Simulation summary

Mo₃ZrSe₃Te₅ in Pm, +1.5% biaxial strain in the (001) plane by r2SCAN -> theoretical band-gap energy 0.00 eV
2H-WTe2 in P63/mmc by r2SCAN+rVV10 -> cell volume per atom 25.7 Å3/atom
VHfS2Se2, sheet, +2% uniaxial strain along a shortest lattice vector, other dimensions held by MACE-MPA-0 (machine-learned potential) -> E_strain 2.789 meV/atom, uniaxial stress (tension positive) 1.208 N/m
Ga₂ZnTe₄ in Fmm2 by PBE+D3 -> energy relative to the ordered I4̄ structure 9.079 meV/atom
LiGaOTe in P3m1 by PBE -> formation energy -0.78 eV per atom
Bi₃SbSe₆, two-dimensional (2D) nanosheet, +2% uniaxial strain in its plane, at right angles to a shortest lattice vector, other dimensions held by PBE0@PBE -> theoretical band-gap energy 1.67 eV
24R-SiC in R3m, -3% biaxial strain in the (0001) plane by PBEsol -> electron effective mass m* 0.55 m₀ [lab value: unstrained SiC (phase not stated): electron mass = 0.6 m_e]
Al₆GaSb₇ in I4̄m2 by PBEsol -> a 4.362 Å, c lattice constant 43.03 Å, density ρ 4.397 g/cm³, ⟨d_NN⟩ 2.667 Å
MgNiFe4O8 in R3m, -2.4% biaxial strain in the (0001) plane, other dimensions held by rigid-ion Morse (force field) (remark: not the ground state) -> E_strain 17.31 meV/atom, ⟨σ_∥⟩ (tension positive) -12.02 GPa
GaB3N3As in Pmm2 by PBE+D3(BJ) -> cell volume per atom 12.1 Å3/atom
Ir₃WO₈ in R3̄, +2.4% biaxial strain in the (0001) plane by PBEsol -> cell volume per atom 9.9 Å3/atom
Sn₃ZrS₄Se₄ in P3m1, +2.4% biaxial strain in the (0001) plane by LAK -> orientationally averaged effective hole mass (harmonic average) 0.346 m₀
fluorite TiO₂ in Fm3̄m by optB88-vdW -> theoretical band-gap energy 1.16 eV [lab value: TiO2 (phase not stated): band gap = 3.05 eV (at T above 800 K)]
Co₃Cu in R3̄m by PW91 -> magnetic moment per atom 1.21 Bohr magnetons per atom
Li₂SbNbO₆ in R3̄, +0.75% uniaxial strain along [0001] by LDA -> theoretical minimum direct band gap 3.280 eV
SrMn3Ni6P5 in P63/mmc by PBE -> formation energy -0.60 eV per atom
BiSeCl in Pnma by LDA (remark: doubtful) -> c lattice constant 10.95 Å
Sc₂O₃ in R3m, -1.2% uniaxial strain along [11-20] by PBE -> cell volume per atom 12.5 Å3/atom [lab value: unstrained Sc2O3 (Ia-3): volume = 11.96 Å³/atom (diffraction)]
Co2SiGe in P4/mmm, +1% uniaxial strain along [110] by r2SCAN -> density of electronic states g(E) within roughly 0.2 eV on either side of the Fermi level 0.217 states/eV per atom, average v_F 6.945 10⁵ m/s, spin polarization around the Fermi energy 16.70 %, highest spin moment of any atom 0.972 μB
GaInN₂ in R3m by revPBE (remark: doubtful: the gap is so narrow that the bands may be crossed or inverted) -> theoretical band-gap energy 0.14 eV [lab value: In0.5Ga0.5N (alloy, wurtzite, P63mc): band gap = 1.75 eV (film, 295 K, optical absorption)]
LuRhCo in Imma, +3% biaxial strain in the (001) plane by PET-OMat-S (machine-learned potential) -> cell volume per atom 16.3 Å3/atom
Si3C in P-4m2, +3.6% biaxial strain in the (001) plane, other dimensions held by WC -> density of electronic states g(E) within roughly 0.2 eV on either side of the Fermi level 0.075 states/eV per atom
GaIn₅P₆ in P31m by PET-OMAD-S (machine-learned potential) (remark: without LO-TO splitting) -> highest phonon wavenumber at q = 0 (without LO–TO splitting) 342 cm⁻¹
tetragonal HfO₂, at 5 GPa by GW (G₀W₀@PBE) -> theoretical minimum direct band gap 6.221 eV [lab value: HfO2 (phase not stated) at ambient pressure: smallest direct gap = 5.9 eV]
Si₄C₃Ge in P6₃mc, -4.5% uniaxial strain along [0001] by PBEsol -> cell volume per atom 12.2 Å3/atom
IrRe₃ in I4/mmm by PBEsol -> density of electronic states g(E) within roughly 0.2 eV on either side of the Fermi level 0.739 states/eV per atom, average v_F 5.745 10⁵ m/s
BaSrHf2O6 in P4/mmm by r2SCAN -> cell volume per atom 14.1 Å3/atom
SnVS₄, two-dimensional (2D) nanosheet, -2% uniaxial strain in its plane, at right angles to a shortest lattice vector by PBEsol -> a 3.420 Å, cell length b 6.097 Å, ⟨d_NN⟩ 2.391 Å, z_max − z_min of the atomic positions 2.894 Å, smallest first-neighbour distance of sulfur 2.345 Å, first-shell S bond distance (max.) 2.555 Å
HfNbC2 in R-3m, on the lattice of TaNbC2 by r2SCAN -> density of electronic states g(E) within roughly 0.2 eV on either side of the Fermi level 0.285 states/eV per atom, average v_F 7.018 10⁵ m/s
Cd2TeSe in P-4m2 by HSE06 -> theoretical band-gap energy 1.27 eV
Sn3SSeTe in I4mm by PBEsol -> formation energy -0.35 eV per atom
GeSc₂SeTe₃ in Imm2 by PBE -> first-shell Se bond distance (max.) 2.908 Å